Computed values

Compound  Space group  System  Functional  Remark  Result  experiment
LiPVO4  Cmcm  -  PBE+U  -  largest spin moment on one atom 2.710 μB  -
Fe4N  P-43m  -  GGA-PBEsol  -  lattice constant a 3.739 Å; density 7.543 g/cm³; mean distance to the nearest neighbour 1.753 Å; shortest distance from Fe to another atom 1.753 Å  a = 3.797 Å; Fe4N (E2_1 cubic, Pm-3m): density 7212 kg/m³
CdAlInO₄  R3m  -  GGA-PBE  -  density 5.964 g/cm³; mean distance to the nearest neighbour 2.016 Å; lattice constant a 3.358 Å; lattice constant c 27.21 Å; mean distance from the Cd site to its 4 nearest neighbours 2.175 Å  -
Fe₃Li₂B  P4₃32  -  GGA-PBE  -  net moment 0.95 μB per atom  -
α-BeSO₄  -  -3% axial strain in the [110] direction  GGA-PBEsol  -  lattice constant c 6.992 Å; density 2.515 g/cm³; mean distance to the nearest neighbour 1.500 Å; shortest distance from O to its first shell of neighbours 1.476 Å; longest distance from O to its first shell of neighbours 1.621 Å; mean transverse strain 0.257 %  unstrained BeSO4 (tetragonal, I-4): a = 4.493, c = 6.894 Å, density 2.443 g/cm³
MoSeTe  -  atomically thin sheet, +1.2% in-plane uniaxial strain perpendicular to the shortest lattice vector  GGA-PBE  -  lattice constant a 3.429 Å; lattice constant b 6.009 Å; mean distance to the nearest neighbour 2.610 Å; height between the outermost atoms 3.647 Å; shortest distance from Mo to its first shell of neighbours 2.550 Å; longest distance from Mo to its first shell of neighbours 2.744 Å  -
Zr₂Sr₂OSe₅  Amm2  at 1.5 GPa  GGA-PBE  -  longest distance from Sr to its first shell of neighbours 3.590 Å; change in volume -5.019 %  -
zinc-blende CdS  F-43m  +3% uniaxial strain along [001], other dimensions held  GGA-PBEsol  doubtful  static permittivity 10.4  unstrained CdS (wurtzite, P63mc): static permittivity 10 (300 K)
EuIn2Si2  P4mm  +2.4% uniaxial strain along [001]  GGA-PBEsol  -  volume 27.7 Å³ per atom  -
CuAl2-type CrSb₂  I4/mcm  alternating spin-up and spin-down (100) planes  rSCAN  -  density of states within about 0.4 eV of the Fermi level 0.596 states/eV per atom; largest spin moment on one atom 2.413 μB  CrSb2 (phase not stated): ordered moment 1.94 μB (for Cr, 4 K, neutron diffraction)
vacancy-ordered double perovskite Rb2TiCl6  Fm-3m  -  GW (G0W0@PBE)  -  computed band gap 4.94 eV  -
tetragonal ZrO₂  -  biaxially strained by +1.5% in the (001) plane  RPBE  -  computed smallest direct gap 3.967 eV  ZrO2 (tetragonal, P42/nmc): smallest direct gap 5.87 eV (film, nanostructure, 5 nm layers in Al2O3 nanolaminate, Al2O3 absorption subtracted, optical transmission and reflection)
Ga₂AsBr  P-6m2  -  rev-vdW-DF2  -  energy of formation -0.25 eV per atom  -
CaPbSn2O6  Amm2  -  MACE-MPA-0 (machine-learned potential)  without LO-TO splitting  top optical phonon 665 cm⁻¹  -
ZnMgO₂  P3m1  P3m1 ordering, 17% unlike pairs  SevenNet-l3i5+D3(BJ) (machine-learned potential)  -  energy relative to the P3m1 order with 33% unlike pairs 2.689 meV/atom  -
Ca2RuNbO6  I4/m  -  MACE-MPA-0 (machine-learned potential)  without LO-TO splitting  top optical phonon 740 cm⁻¹  -
GeSe  -  atomically thin sheet, ε_biax = -0.8% in plane  MS2  -  computed smallest direct gap 1.135 eV  -
Ni₃ZnO₄  R-3m  -  vdW-DF  doubtful: it includes the strain energy of another functional's geometry  energy of formation -1.01 eV per atom  -
FeI₂  -  atomically thin sheet, ε_biax = -1.2% in plane  RPBE  -  density of states within about 0.2 eV of the Fermi level 1.346 states/eV per atom; spin polarisation near the Fermi level -100 %; largest spin moment on one atom 3.307 μB  -
Al₂CuCo  P2/m  -  MACE-MPA-0 (machine-learned potential)  -  lowest optical phonon at the zone centre (negative if imaginary) 106.3 cm⁻¹  -
Al₂LaBO₆  R32  -  GGA-PBEsol  -  computed smallest direct gap 3.105 eV  -
TaFeO₂S₂  P2/m  -  GGA-PBEsol  -  energy of formation -1.35 eV per atom  -
Tb12FeCoBi4  Pm  -  GGA-PBE  -  energy of formation -0.44 eV per atom  -
Fe  Fm-3m  -  GGA-PBE  doubtful  volume 10.3 Å³ per atom  volume 11.58 Å³/atom (diffraction)